We ran HSE06 on a free-standing 2D crystal of ordered Zr0.5Ti0.5SnS4 (-1.5% biaxial strain in its plane) and found that its calculated band gap Eg is 0.9 eV. We ran r2SCAN+rVV10 on Cd2HgTe3 (C2221) and found that its calculated band gap Eg is 0.4 eV. We ran HSE03 on a sheet of MoSe2 and found that its calculated band gap Eg is 1.7 eV. Experiment gives unstrained BaTiO3 (perovskite, P4mm) a band gap of 3.3 eV (approximate). When tetragonal perovskite BaTiO3 (-1% uniaxial strain along [001]) is calculated with GW (G0W0 from LDA), the calculated band gap Eg is 3.4 eV. We ran HSE06@PBE on BeZn2S2Se (Imm2) and found that its calculated band gap Eg is 3.8 eV. When ZrPtS4 (P-1) is calculated with HSE06@PBE, the calculated band gap Eg is 1.7 eV. We ran LDA on Na2ZnTe2 (P21/c) and found that its calculated band gap Eg is 1.8 eV. We ran PBE on TiSnS4 (Imma) (-0.5% uniaxial strain along [001]) and found that its calculated band gap Eg is 0.0 eV. We ran PBE+D4 on AlBNAs (P-6m2) and found that its calculated band gap Eg is 0.0 eV. In experiments on unstrained BiPd (orthorhombic, Cmc21), the band gap is 0 eV (a metal, no gap). We ran PW91 on BiPd (P63/mmc) (+2.4% uniaxial strain along [1-100]) and found that its calculated band gap Eg is 0.0 eV. When La3Sc2N5 (C2/m) (+1% biaxial strain in the (001) plane) is calculated with PBEsol, the calculated band gap Eg is 0.0 eV. When CdMg2O3 (Cm) is calculated with LDA, the calculated band gap Eg is 1.2 eV. We ran r2SCAN on ordered Mg0.75Zn0.25O (P4/mmm) (-4.5% uniaxial strain along [001]) and found that its calculated band gap Eg is 4.0 eV. We ran WC on TaTiO4 (Cmmm) (+1.5% biaxial strain in the (100) plane) and found that its calculated band gap Eg is 0.0 eV. In experiments on SiC (R3m), the band gap is 3.0 eV (33R). We ran PBE on 33R-SiC (R3m) and found that its calculated band gap Eg is 2.0 eV. We ran vdW-DF2 on ZrTiVN (P-6m2) (-2% biaxial strain in the (0001) plane) and found that its calculated band gap Eg is 0.0 eV. Measurements on unstrained ScNbO4 (monoclinic wolframite-type, P2/c) find a band gap of 4.8 eV (powder, UV-vis diffuse reflectance). When ScNbO4 (Cmmm) (+1.5% uniaxial strain along [100]) is calculated with LAK, the calculated band gap Eg is 2.5 eV. When ZnGeSi2N4 (I-4) (at 3 GPa) is calculated with PBEsol, the calculated band gap Eg is 0.0 eV. We ran HSE06 on ordered PbHf0.5Ti0.5O3 (R3m) (remark: doubtful: the step to a band edge, which was taken from another method's bands, may not hold here) and found that its calculated band gap Eg is 4.2 eV. We ran HSE06@PBE on CsAuO2 (Cmcm) and found that its calculated band gap Eg is 3.4 eV. When VCuI2F (C2/m) is calculated with r2SCAN, the calculated band gap Eg is 0.3 eV. When ordered CoGe0.25Si0.75 (Pm) is calculated with LAK, the calculated band gap Eg is 0.0 eV. Experiment gives unstrained CsBr (Pm-3m) a band gap of 7.3 eV. We ran PBEsol on CsBr (Fm-3m) (on the lattice of CsCl) and found that its calculated band gap Eg is 4.6 eV. When Cu2ScAlO4 (P-3m1) is calculated with LDA, the calculated band gap Eg is 1.9 eV.